Simulation summary

According to DFT-PBE, a (11-20) slab of GaAlNAs in P3m1 (3.6 Å thick film) (remark: doubtful: it includes the strain energy of another functional's geometry) has a surface energy σ of 0.17 J m⁻². At the DFT (LDA) level, an atomically thin sheet of PtPdSe2S2 in Pc (layer count 2) (remark: doubtful) shows a hole effective mass (harmonic mean over directions) of 1.877 m_0. At the r²SCAN+D3(BJ)-ATM level, Mg2CdZnTe4 in P1 shows a calculated maximum gap around the Fermi energy of 1.868 eV and a calculated electronic gap between occupied and empty levels of 1.868 eV. According to SevenNet-l3i5 (machine-learned potential), zircon-type HfSiO4 has a volume of 11.0 Å³/atom. In the lab, it shows a volume of 10.73 Å³/atom (diffraction). According to DFT-PBEsol, V_Ir (q = 0) in fcc Ir in Fm-3m (27-atom supercell) (remark: doubtful: the average over energy may be far from the value at the Fermi level itself, and can even change the other way) has an average DOS within approximately ±0.4 eV of the Fermi level of 0.988 states/eV per atom. According to r²SCAN+D3(BJ), a neutral Se vacancy in Mo2S2SeTe in P3m1 (24-atom cell) (remark: doubtful) has a net spin magnetisation per cell of 0.125 Bohr magnetons and a largest on-site spin moment of 0.048 Bohr magnetons. According to HSE06+D3(BJ), the (11-20) surface of SrCaO2 in P-6m2 (8.5 Å film) has a calculated band-gap energy of 1.90 eV. According to DFT-r2SCAN, In_Mg in B2 MgAg (1/16 substitution) has an average DOS within approximately ±0.4 eV of the Fermi level of 0.266 states/eV per atom. According to MACE-MPA-0 (machine-learned potential), AuCuSn2 in Imm2 has a frequency of the lowest Γ-point optical mode (negative values denote imaginary frequencies) of 34.58 cm-1. According to SevenNet-0 (machine-learned potential), Br_S in SrS2 in I4/mcm (1/16 substitution) has a ΔE_sub of -0.24 eV. At the HSE06@PBE level, a neutral O vacancy (site 1 of 6) in MgZnO2 in Amm2 (24-atom cell) shows a calculated maximum gap around the Fermi energy of 2.384 eV and a calculated electronic gap between occupied and empty levels of 2.384 eV. As measured, Mg0.5Zn0.5O (alloy) has a band gap of 4.5 eV (film). According to SevenNet-l3i5 (machine-learned potential), V_B (q = 0) (next to 2 B, 4 Co and 3 Ni) in FeCo2NiB4 in Amm2 (24-atom supercell, referenced to the pure elements) has a ΔEf of 0.86 eV. At the DFT-PBEsol level, N_O (next to 3 Si) in ordered Sn0.25Si0.75O2 in Cmmm (1/32 substitution) shows an a of 6.047 Å, a cell parameter along the b axis of 6.229 Å, a unit-cell parameter c of 5.679 Å, a ⟨d⟩ from the doped site to its 3 NNs of 1.870 Å and a relative change in volume per atom of 0.363 %. According to HSE06@PBE, a film with its surfaces parallel to the (110) planes of ZnTe (thickness ≈ 9 Å, Se substituted for the outermost Te) has an EA of 3.87 eV. At the DFT-r2SCAN level, V_Cl (q = 0) in novgorodovaite (CaCH2O3Cl) (32-atom supercell, referenced to the pure elements) (remark: doubtful: it includes the strain energy of another functional's geometry) shows a ΔEf of 4.05 eV. At the PBE0@PBE level, a (10-10) slab of 2H-AlP (16.7 Å thick film) shows a calculated smallest direct gap of 3.350 eV. In the lab, bulk AlP (cubic, F-43m) shows a smallest direct gap of 3.6 eV (4.2 K, at Γ point). At the DFT-PBE level, a (111) slab of TaAg3 in Pm-3m (9.6 Å thick film) shows a surface energy σ of 0.85 J m⁻². At the SevenNet-l3i5 (machine-learned potential) level, the (010) surface of HfPdSi in Pnma (5.8 Å film) shows a surface energy σ of 1.87 J m⁻². According to DFT-PBE, As substituting for S (next to 3 Mo) in MoVS4 in P-6m2 (25% As) has an average DOS within approximately ±0.4 eV of the Fermi level of 0.710 states/eV per atom. According to DFT-PBE, Cl_S in WMo3S2Te6 in P-6m2 (1/6 substitution) (remark: doubtful: it includes the strain energy of another functional's geometry) has a ΔE_sub of 0.78 eV. According to DFT (LDA), Zr3VC2N2 in C2/m has an average DOS within approximately ±0.4 eV of the Fermi level of 0.363 states/eV per atom. At the DFT-PBE level, NiSi in Pmmn (remark: doubtful: it includes the strain energy of another functional's geometry) shows a formation energy of -0.43 eV/atom. When NiSi (Pnma) is measured, the formation enthalpy is -20.6 kcal/mol (298 K). At the MACE-MPA-0+D3(BJ) (machine-learned potential) level, an atomically thin sheet of Hf4TiSnS12 in P-1 (layer count 2) shows a cleaving energy of 0.40 J m⁻². At the PET-OMat-S (machine-learned potential) level, Ni2ZnCu in Fm-3m shows a volume of 11.6 Å³/atom.